With r²SCAN, we obtain for Zr2Ti2VMn5Ni2 [Cm] a volume of 15.1 Å³/atom.
With r²SCAN, we obtain for sphalerite (zinc sulphide) a volume of 19.6 Å³/atom. When it is measured, the volume is 19.78 Å³/atom (diffraction).
Calculations on Zn3Be3Se4S2 [P1] with r²SCAN yield a volume of 18.8 Å³/atom.
Calculations on zinc cyanamide [R3m] with r2SCAN+rVV10 yield a volume of 12.1 Å³/atom. In the lab, ZnCN2 (I-42d) shows a volume of 13.16 Å³/atom (293 K, diffraction).
Calculations on the strontium lanthanum tungsten nitride Sr3LaWN5 [P21/c] with r²SCAN yield a volume of 18.4 Å³/atom.
Calculations on TaNF2 [P21] with r2SCAN+rVV10 yield a volume of 12.3 Å³/atom.
Calculations on DyMn3Co2 intermetallic [Cmmm] with r²SCAN yield a volume of 15.4 Å³/atom.
Calculations on the rhodium aluminum silicide RhAl2Si [Pnma] (no spin) with r²SCAN yield a volume of 15.3 Å³/atom.
Calculations on ZrTi2NbVN5 [R3m] with r²SCAN yield a volume of 10.2 Å³/atom.
With r²SCAN, we obtain for the chromium manganese germanide Cr2MnGe [Cmcm] a volume of 14.4 Å³/atom.
Calculations on HgZnSeI2 [Cm] with r²SCAN yield a volume of 33.6 Å³/atom.
With r²SCAN, we obtain for Ni2RhPd2 intermetallic [R-3m] a volume of 13.3 Å³/atom.
With r²SCAN, we obtain for the yttrium nickel hafnium nitride YNiHfN3 [P4/nmm] a volume of 11.7 Å³/atom.
With r2SCAN+rVV10, we obtain for Sc4Ge2As9 [P-3m1] a volume of 20.6 Å³/atom.
With r²SCAN, we obtain for Sc6CdGaC2 [Fm-3m] a volume of 18.3 Å³/atom.
Calculations on the scandium vanadium antimonide Sc2V3Sb4 [Cm] with r2SCAN+rVV10 yield a volume of 21.9 Å³/atom.
Calculations on Cu(OH)Br [P-1] with r2SCAN+rVV10 yield a volume of 14.3 Å³/atom.
With r2SCAN+rVV10, we obtain for Bi2Ga4O8(O2) [Pnma] a volume of 12.5 Å³/atom.
With r²SCAN, we obtain for the nickel zirconium nitride NiZrN2 [R-3m] a volume of 13.8 Å³/atom.
Calculations on Cu9Ge [P21/m] with r²SCAN yield a volume of 11.8 Å³/atom.
Calculations on MgAlGeN3 [P21] with r²SCAN yield a volume of 11.3 Å³/atom.
With r2SCAN+U, we obtain for MnCrOF2 [P2/m] a volume of 12.1 Å³/atom.
With r²SCAN, we obtain for CoNiIr3In2 [P-1] a volume of 15.8 Å³/atom.
With r2SCAN+rVV10, we obtain for the yttrium chromium sulfide Y2Cr2S5 [P21/c] a volume of 19.7 Å³/atom.
Calculations on the bismuth copper oxide BiCu4O3 [P-1] with r2SCAN+rVV10 yield a volume of 13.3 Å³/atom.
With r²SCAN, we obtain for the niobium vanadium oxide NbVO5 [Cm] a volume of 12.2 Å³/atom.
With r2SCAN+U, we obtain for the copper manganese titanium oxide Cu4MnTiO6 [Cm] a volume of 11.8 Å³/atom.
Calculations on Si2O3NH [P31] with r2SCAN+rVV10 yield a volume of 11.1 Å³/atom.
With r²SCAN, we obtain for Sc3Zr3Si2P4S24Cl [P1] a volume of 24.7 Å³/atom.
With HSE, we obtain for the indium aluminum oxide In5Al7O18 [Cm] a volume of 11.3 Å³/atom.
Calculations on the magnesium boride Mg5B4 [P-3m1] with r²SCAN yield a volume of 13.7 Å³/atom.
Calculations on Cs3(TeO3)I [P3] with r²SCAN yield a volume of 38.3 Å³/atom.